Calculated properties

Rh₁₅B₁₆IO₄₈ (space group P-1) was studied in B3LYP, where its cell volume per atom equals 9.4 A^3/atom.
Within HSE06, AuGaTe₂ (space group Pmc2₁) is found to have a cell volume per atom of 30.1 A^3/atom.
Within r2SCAN, Hf15Os16 (space group Fm-3m) (no spin) is found to have a cell volume per atom of 17.3 A^3/atom.
Within HSE06, BeTi(AsO₄)₂ (space group I-4) is found to have a cell volume per atom of 16.3 A^3/atom.
Within HSE06, Gd7LuSi6O24 (space group R3) is found to have a cell volume per atom of 12.9 A^3/atom.
GaSe (space group C2/c) was studied in r2SCAN+rVV10, where its cell volume per atom equals 25.4 A^3/atom. As measured, GaSe (P63/mmc) has a volume of 24.13 Å³/atom (diffraction).
Within LDA, Ag₂Hg₂SiSe₃S₂ (space group P1) is found to have a cell volume per atom of 23.4 A^3/atom.
Within r2SCAN+rVV10, Rb₂AgTbCl₆ (space group P2₁/c) (NM calculation) is found to have a cell volume per atom of 28.7 A^3/atom.
BaYGaTaN₃ (space group P2₁/m) was studied in r2SCAN, where its cell volume per atom equals 17.7 A^3/atom.
Within r2SCAN+rVV10, CsSc₂S₃ (space group P-3m1) is found to have a cell volume per atom of 22.6 A^3/atom.
Within r2SCAN, NaMgCuSi (space group Pmn2₁) is found to have a cell volume per atom of 20.4 A^3/atom.
Within r2SCANh, PbLa₇GaAl₇O₂₄ (space group P1) is found to have a cell volume per atom of 10.9 A^3/atom.
Within r2SCAN+U, FeOF (space group Pnma) is found to have a cell volume per atom of 12.0 A^3/atom.
Within HSE06, Pb₂Y₂O₇ (space group Fd-3m) is found to have a cell volume per atom of 13.6 A^3/atom.
Within r2SCAN, LaNiB (space group P4/nmm) is found to have a cell volume per atom of 18.5 A^3/atom.
Pd₂Pt₂Cu₅Au₁₁ (space group P4/mmm) was studied in r2SCAN, where its cell volume per atom equals 15.6 A^3/atom.
Cu5V12O30 (space group P-1) was studied in r2SCAN+U, where its cell volume per atom equals 11.7 A^3/atom.
Within r2SCAN+rVV10, Pt7Te13 (space group P3) is found to have a cell volume per atom of 26.0 A^3/atom.
Ra₅N₃ (space group C2/m) was studied in r2SCAN+rVV10, where its cell volume per atom equals 33.2 A^3/atom.
Pt (space group P6₃/mmc) was studied in r2SCAN, where its cell volume per atom equals 15.3 A^3/atom. In experiments on Pt (Fm-3m), the volume is 15.09 Å³/atom (diffraction).
Within r2SCAN, Ni5Zn3Ga2 (space group Cmmm) is found to have a cell volume per atom of 11.7 A^3/atom.
CaSnF₆ (space group R-3) was studied in r2SCAN, where its cell volume per atom equals 17.2 A^3/atom.
NiAs-type MgS (space group P63/mmc) was studied in HSE06, where its cell volume per atom equals 17.6 A^3/atom. When MgS (Fm-3m) is measured, the volume is 17.61 Å³/atom (diffraction).
Ca4V2O9 (space group P-1) was studied in r2SCAN+U, where its cell volume per atom equals 15.2 A^3/atom.